DFT results

Crystal; Symmetry; System; Functional; Result; experiment
LaScO3; R3c; -; SOGGA; computed Eg^dir 4.071 eV; LaScO3 (Pnma): band gap 6.0 eV (onset of optical conductivity)
ScAgTe2; R3m; -; r2SCAN; computed Eg^dir 1.232 eV; -
GaPbIO6; P312; -; TASK; computed Eg^dir 3.214 eV; -
C1 O1 Te1; R3m; -; HSE06+D3; computed Eg^dir 4.148 eV; -
AlGaS5; I-4; -; DD-PBE0; computed Eg^dir 2.916 eV; -
Na2 O4 Pd3; Immm; +2% strain along [001], no Poisson relaxation; HSE06; "computed Eg^dir 1.943 eV; elastic strain energy 1.627 meV/atom; stress along the uniaxial loading direction (positive for tension) 2.055 GPa"; -
B1 La1 S3; C2/m; -; HSE06; computed Eg^dir 2.881 eV; B1 La1 S3 (Pna21): band gap 3.18 eV
Ca1 O4 W1; I41/a; pressure: 12 GPa; HSE06; computed Eg^dir 5.765 eV; -